Computed values

Compound & Method & Formation energy from the elements [eV atom⁻¹] & expt. \\
\hline
hexagonal Laves phase Os$_2$Y & r2SCAN+D3 & -0.33 & formation enthalpy -74.4 kJ/mol, or -0.257 eV/atom (powder, direct synthesis calorimetry at 1473 K) \\